Benchmark for epsilon-Ti2N

Lattice constant a
- calculated, PBE: 4.954 Å
- calculated, PBEsol: 4.904 Å
- calculated, r2SCAN: 4.936 Å
- expt.: 4.945 Å (database)
- expt.: 4.946 Å (β, TiO2 type)
- expt.: 4.945 Å (rutile)
- expt.: 4.94 Å (ε, tetragonal)

Lattice constant c
- calculated, r2SCAN: 3.023 Å
- calculated, PBE: 3.034 Å
- calculated, PBEsol: 3.003 Å
- expt.: 3.034 Å (rutile)
- expt.: 3.03 Å (ε, tetragonal)
- expt.: 3.034 Å (database)

Volume
- calculated, PET-OMat-S (machine-learned potential): 12.44 Å³/atom
- calculated, r²SCAN+rVV10: 12.2 Å³/atom
- calculated, MS0: 12.35 Å³/atom
- calculated, vdW-DF: 12.81 Å³/atom
- calculated, PBEsol: 12.03 Å³/atom
- calculated, RPBE: 12.72 Å³/atom
- calculated, PBE: 12.42 Å³/atom
- calculated, LDA: 11.77 Å³/atom
- calculated, SCAN: 12.3 Å³/atom
- calculated, r2SCAN: 12.27 Å³/atom
- calculated, PET-MAD-S 1.6 (machine-learned potential): 12.29 Å³/atom
- calculated, TM: 12.3 Å³/atom
- calculated, HSEsol: 11.83 Å³/atom
- calculated, HSE06: 12.07 Å³/atom
- expt.: 12.37 Å³/atom (diffraction)